When orthorhombic niobium(IV) oxide (space group Pbca) ((001)-plane biaxial strain: +2%) is calculated with DFT-PBE, the volume per atom is 11.2 Å^3/atom. In experiments on unstrained NbO2 (I41/a), the volume is 11.68 Å³/atom (diffraction).

We ran DFT-PBEsol on tetragonal Fe3MoSr4O12 (space group P4/mmm) and found that its volume per atom is 11.4 Å^3/atom.

We ran DFT-PBEsol on rhombohedral dimolybdenum nitride (space group R-3m) (+1.5% [0001] uniaxial strain, lateral dimensions fixed) and found that its average distance from each atom to its closest neighbor is 2.137 Å, its minimum first-shell coordination distance d_min of Mo is 2.137 Å and its longest Mo bond length in the first coordination shell is 2.137 Å.

We ran PET-OMat-S (machine-learned potential) on LaYO3 (space group P3m1) (+1.2% biaxial strain in the (0001) plane) and found that its E(ε) − E(0) is 3.261 meV/atom and its average in-plane normal stress (+ tensile, − compressive) is 2.766 GPa.

When Cd4SSe2Te (space group P3m1) (+1% biaxial strain in the (0001) plane) is calculated with DFT-PBEsol (remark: without LO-TO splitting), the highest Γ-point phonon frequency is 267 1/cm.

When orthorhombic Cu7Ag2NiPt2 (space group Pmmm) (-3.6% (001) biaxial strain, out-of-plane dimension fixed) is calculated with DFT-PBE, the electronic DOS in a window of about ±0.4 eV centered on the Fermi energy is 0.441 states/eV per atom, the E(ε) − E(0) is 38.27 meV/atom and the average in-plane normal stress (+ tensile, − compressive) is -14.03 GPa.

We ran DFT (LDA) on tetragonal Ni2SrAs2 (space group I4/mmm) and found that its electronic DOS in a window of about ±0.2 eV centered on the Fermi energy is 0.538 states/eV per atom.

When tetragonal Pt2Co3Mn3 (space group P4mm) ((001)-plane biaxial strain: +2%) is calculated with DFT-PBEsol (remark: not the ground state), the calculated band gap is 0.00 eV.

When monoclinic Sb4As3I3 (space group Cm) (+4.5% [001] uniaxial strain) is calculated with PBE+D3(BJ), the lattice parameter along the a axis is 20.60 Å, the unit cell dimension b is 4.036 Å, the cell parameter along the c axis is 7.370 Å, the volumetric mass density is 5.950 g/cc, the average distance from each atom to its closest neighbor is 2.866 Å and the minimum first-shell coordination distance d_min of I is 3.063 Å.

We ran DFT-r2SCAN on V2CSi (space group R-3m) and found that its electronic DOS in a window of about ±0.2 eV centered on the Fermi energy is 0.946 states/eV per atom and its mean carrier speed at the Fermi energy is 2.853 10⁵ m/s.

When tetragonal Cu6NiPt (space group P4/mmm) is calculated with EAM (force field), the shear modulus (VRH average) is 59.43 GPa, the Hill-averaged Young's modulus is 157.1 GPa, the elastic constant C11 is 189.6 GPa, the elastic constant C12 is 128.3 GPa, the elastic constant C13 is 125.0 GPa and the elastic constant C33 is 187.8 GPa.

When hexagonal CrHfN2 (space group P-6m2) is calculated with PET-OMat-S (machine-learned potential) (remark: without LO-TO splitting), the highest Γ-point phonon frequency is 613 1/cm.

When orthorhombic AlB5N6 (space group Amm2) is calculated with DFT-r2SCAN (remark: doubtful: it includes the strain energy of another functional's geometry), the ΔEf is -1.15 eV per atom.

We ran DFT-PBE on monoclinic Ga2Al2As3Bi (space group Pm) ((001)-plane biaxial strain: -1.5%) and found that its lattice parameter along the a axis is 7.144 Å, its unit cell dimension b is 4.125 Å, its cell parameter along the c axis is 7.311 Å, its volumetric mass density is 5.116 g/cc, its average distance from each atom to its closest neighbor is 2.505 Å and its minimum first-shell coordination distance d_min of Ga is 2.510 Å.

We ran DFT-r2SCAN on Al3P2As (space group P3m1) (on the lattice of Ga3P2As) and found that its ε(0) is 9.7.

When rhombohedral MoNb3O6 (space group R3) is calculated with DFT-r2SCAN, the ΔEf is -2.29 eV per atom.